{"formula": "Al1 Ca1 H1 Sn1", "sg": "No. 156", "xc": "DSH", "computed band gap [eV]": 0.79}
{"formula": "Mg2 Se1 Te1", "sg": "No. 122", "xc": "PBE0", "computed band gap [eV]": 3.84}
{"formula": "Ge1 Si7", "sg": "No. 8", "xc": "TASK", "computed band gap [eV]": 0.99}
{"formula": "As4 Ga1 In3", "sg": "No. 115", "case": "+0.75% biaxial strain parallel to (110)", "xc": "LC-ωPBE", "computed band gap [eV]": 4.94, "measured": "unstrained As4 Ga1 In3 (alloy, F-43m): band gap = 0.57 eV (13 K, photoluminescence)"}
{"formula": "Au2 La1 Pd1", "sg": "No. 160", "xc": "DFT (PBEsol)", "computed band gap [eV]": 0.00}
{"formula": "MgCa2F6", "sg": "P-31m", "case": "+1.5% uniaxial strain along [0001]", "xc": "N12-SX", "computed band gap [eV]": 9.30}
{"formula": "YSc2AlInN5", "sg": "Cm", "xc": "B3PW91", "computed band gap [eV]": 2.38}
{"formula": "Hg2 Li1 S2 Se2 Tl1", "sg": "No. 5", "xc": "HISS+SOC", "computed band gap [eV]": 1.27}